Within PBE, SrSn₂Si₂ (space group P3̄m1) (uniaxial strain ∥ [0001]: +2.25%) is found to have a unit cell dimension a of 4.736 Å, a length of lattice vector c of 7.141 Å, a crystal density of 4.564 g/cm^3, a mean nearest-neighbor separation of 2.852 Å, a shortest Sn nearest-neighbour distance of 2.734 Å and a longest center-to-vertex distance in the Sn coordination polyhedron of 2.805 Å.
Si₃As₄ (space group P4̄3m) was studied in PET-OMat-S (machine-learned potential), where its volume equals 22.1 A^3/atom.
Within WC, Ge₅SiN₈ (space group R3̄m) (under biaxial strain of +3% in the (0001) plane) is found to have a theoretical band gap of 1.59 eV.
CuBiSeCl₂ (space group Cmcm) was studied in r2SCAN+D3(BJ), where its theoretical E_g (direct) equals 0.871 eV. Experiment gives CuBiSeCl2 (Pnma) a band gap of 1.33 eV (powder, 300 K, diffuse reflectance).
NaLi₃Se₂ (space group Cmme) was studied in PBEsol (remark: doubtful), where its hole eff. mass (directional harmonic avg.) equals 2.095 m_e.
Within RPBE, Mn₃Co₃Sn₂ (space group P4̄m2) is found to have a net magnetic moment μ of 1.50 μ_B/atom.
Within PBE, B2 TiRu (space group Pm3̄m) (under biaxial strain of +1.2% in the (111) plane) is found to have a near-Fermi-level density of states (DOS, window half-width ≈ 0.2 eV) of 0.275 states/eV per atom, a mean Fermi speed of 6.193 10⁵ m/s, an E_strain of 3.477 meV/atom and a mean in-plane stress σ_∥ (positive = tensile) of 3.861 GPa.
Within SCAN, PtNiGeSi (space group Pm) (under biaxial strain of -2.4% in the (001) plane) is found to have a near-Fermi-level density of states (DOS, window half-width ≈ 0.2 eV) of 0.363 states/eV per atom.
Within MACE-MPA-0 (machine-learned potential), Cu₂SnGeO₄ (space group P3̄m1) is found to have a lowest q = 0 optical phonon frequency ν_opt (minus sign if imaginary) of -58.22 cm^-1.
CdGa₂Bi₂ (space group Cmmm) was studied in MACE-MPA-0 (machine-learned potential), where its E_form equals 0.12 eV per atom.
ZrTi₂PdSi₄ (space group Pm) was studied in PBEsol, where its shortest Ti nearest-neighbour distance equals 2.516 Å and its longest center-to-vertex distance in the Ti coordination polyhedron equals 2.808 Å.
InAlO3 (space group R3c) was studied in WC, where its hole eff. mass (directional harmonic avg.) equals 2.812 m_e.
Cs₂MgS₂O₆ (space group R3̄m) was studied in PBEsol, where its lowest q = 0 optical phonon frequency ν_opt (minus sign if imaginary) equals 79.37 cm^-1.
TaNbC (space group P2/m) was studied in LDA, where its near-Fermi-level density of states (DOS, window half-width ≈ 0.2 eV) equals 0.344 states/eV per atom.
Within PET-MAD-S 1.6 (machine-learned potential), Ti₃VB₄ (space group Pm) is found to have a volume of 10.2 A^3/atom.
A 2D slab of Sn₂Pt₂S₄Te₃Se (+3% uniaxial strain along the shortest lattice vector) was studied in PBEsol (remark: doubtful), where its vacuum work function equals 4.76 eV.
Within r2SCAN, double perovskite Sr₂MgWO₆ (space group I4/m) is found to have a volume of 12.4 A^3/atom.
L12 ScAl₃ (space group Pm3̄m) (at 12 GPa) was studied in PET-MAD-S 1.6 (machine-learned potential), where its volume equals 15.3 A^3/atom.
SnHfO₄ (space group P4̄2₁m) (uniaxial strain ∥ [110]: -1.5%) was studied in r2SCAN+rVV10, where its hole eff. mass (directional harmonic avg.) equals 1.685 m_e.
LiSbS₂ (space group Pmmm) was studied in LDA, where its near-Fermi-level density of states (DOS, window half-width ≈ 0.2 eV) equals 0.461 states/eV per atom and its mean Fermi speed equals 4.760 10⁵ m/s.
Hg6Si2O7 (space group C2/m) was studied in MACE-MPA-0 (machine-learned potential), where its volume equals 18.3 A^3/atom. As measured, it has a volume of 16.74 Å³/atom (diffraction).
Within PBE, HgMnSSe (space group P3m1) (with the lattice vectors of HgZnSSe) is found to have a net magnetic moment μ of 1.24 μ_B/atom.
Within r2SCAN, ZnSiN₂ (space group R3̄m) is found to have a theoretical band gap of 2.88 eV.
Within WC, Ga₂B₃N₃P₂ (space group Cm) (at 5 GPa) is found to have a hole eff. mass (directional harmonic avg.) of 0.376 m_e.